{"compound": "CoTlF6", "space_group": "Fm-3m", "method": "HSE06", "E_form [eV atom⁻¹]": -2.0}
{"compound": "Ga7Ni9", "space_group": "Pm-3m", "method": "r2SCAN", "ρ_calc [g/cm^3]": 9.02, "E_compound − E_competing phases [meV/atom]": 56, "atomisation energy per atom [eV atom⁻¹]": 4.19, "density of states at the Fermi level [per eV per atom]": 0.51}
{"compound": "Ag3Cs4F12", "space_group": "Im-3", "method": "PBE", "E_form [eV atom⁻¹]": -1.9}
{"compound": "CrAl2ScO6", "space_group": "R3", "method": "r2SCAN+U", "net magnetization [Bohr magnetons per atom]": 0.0}
{"compound": "CsCdI3", "space_group": "Pnma", "method": "r2SCAN+rVV10", "E_form [eV atom⁻¹]": -1.1}
{"compound": "Sn2Co3Fe11", "space_group": "Pm-3m", "method": "r2SCAN", "mean atomic volume [Å3/atom]": 13}
{"compound": "Bi2S11", "space_group": "Pmn2_1", "system": "start: r²SCAN", "method": "GW (G0W0@r2SCAN)", "calculated VBM–CBM gap [eV]": 2.5}
{"compound": "Li2SiAs2", "space_group": "P212121", "method": "r2SCAN+rVV10", "ρ_calc [g/cm^3]": 3.36, "E_compound − E_competing phases [meV/atom]": -8, "atomisation energy per atom [eV atom⁻¹]": 3.37}
{"compound": "U6FePbO16", "space_group": "Imm2", "method": "r2SCAN+U+rVV10", "E_form [eV atom⁻¹]": -3.2}
{"compound": "CoScGeH2", "space_group": "P-6m2", "method": "r2SCAN+rVV10", "net magnetization [Bohr magnetons per atom]": 0.0}
{"compound": "YK3F6", "space_group": "Fm-3m", "method": "r2SCAN+rVV10", "ρ_calc [g/cm^3]": 2.72, "E_compound − E_competing phases [meV/atom]": 121, "atomisation energy per atom [eV atom⁻¹]": 4.76}
{"compound": "GaAg4Ca4", "space_group": "I4/mmm", "method": "PBEsol", "calculated VBM–CBM gap [eV]": 0.0}
{"compound": "Ti2BiKO6", "space_group": "I4mm", "experimental value": "K0.5Bi0.5TiO3 (alloy, P4mm): optical gap = 3.01 eV (ceramic, direct, UV-visible)", "method": "HSE06 with spin-orbit coupling", "calculated VBM–CBM gap [eV]": 3.9}
{"compound": "Mo6PbSe6S2", "space_group": "P1", "method": "derived from a Pourbaix diagram (r2SCAN, with tabulated energies of ions and oxides)", "maximum Pourbaix decomposition energy per Mo atom at pH 0 from −0.2 to 0.2 V [eV]": 0.64}
{"compound": "HgCuKI4", "space_group": "I-4", "method": "r2SCAN+rVV10", "mean atomic volume [Å3/atom]": 37}
{"compound": "Fe2MnO2F4", "space_group": "P4_2/mnm", "method": "r2SCAN+U", "mean atomic volume [Å3/atom]": 12}
{"compound": "h-RuScSi", "method": "PBE", "E_form [eV atom⁻¹]": -0.9}
{"compound": "Au4IrO4", "space_group": "I4/m", "method": "r2SCAN", "E_form [eV atom⁻¹]": 0.0}
{"compound": "PdCs2Sb2", "space_group": "I4/m", "method": "r2SCAN", "net magnetization [Bohr magnetons per atom]": 0.0}
{"compound": "L12 Pt3Zn", "space_group": "Pm-3m", "experimental value": "volume = 14.75 Å³/atom (diffraction)", "method": "PBE", "mean atomic volume [Å3/atom]": 15}
{"compound": "Li7AsTe2", "space_group": "Cmcm", "method": "HSE06", "calculated VBM–CBM gap [eV]": 2.3}
{"compound": "Zr2FeNaF11", "space_group": "C2/m", "method": "PBE", "net magnetization [Bohr magnetons per atom]": 0.0}
{"compound": "RbClO4", "space_group": "I4_1/amd", "experimental value": "RbClO4 (orthorhombic, Pnma): formation enthalpy = -434.4 kJ/mol, or -0.7504 eV/atom (298 K)", "method": "PBE0", "E_form [eV atom⁻¹]": -0.6}
{"compound": "PbSO3", "space_group": "R3m", "method": "HSE06", "calculated Eg^dir [eV]": 3.89}
{"compound": "MoRbBr4", "space_group": "C2/c", "method": "r2SCAN", "ρ_calc [g/cm^3]": 4.30, "E_compound − E_competing phases [meV/atom]": 45, "atomisation energy per atom [eV atom⁻¹]": 3.14}
{"compound": "PdCu2I4", "space_group": "P-1", "system": "spin-paired calculation", "method": "HSE06+D3", "mean atomic volume [Å3/atom]": 28}
{"compound": "CaSrSb", "space_group": "I4/mmm", "system": "element: F", "method": "the filling of voids (a learned potential's choice of filling)", "number of F atoms inserted per formula unit": 1}
{"compound": "Sb2PoO2", "space_group": "C2/m", "method": "r2SCAN+rVV10", "E_form [eV atom⁻¹]": -0.8}
{"compound": "PtTl2I6", "space_group": "P4/mnc", "system": "compare: mixture", "method": "PBE against the same mixture", "ΔE_PBE vs. competing-phase mixture [meV/atom]": -22}
{"compound": "IrBaKP2", "space_group": "Cmcm", "method": "PBE", "mean atomic volume [Å3/atom]": 26}
{"compound": "MoVB2", "space_group": "Amm2", "method": "r2SCAN", "bulk modulus B [GPa]": 308}
{"compound": "olivine-type SnCa2S4", "method": "r2SCANh", "mean atomic volume [Å3/atom]": 27}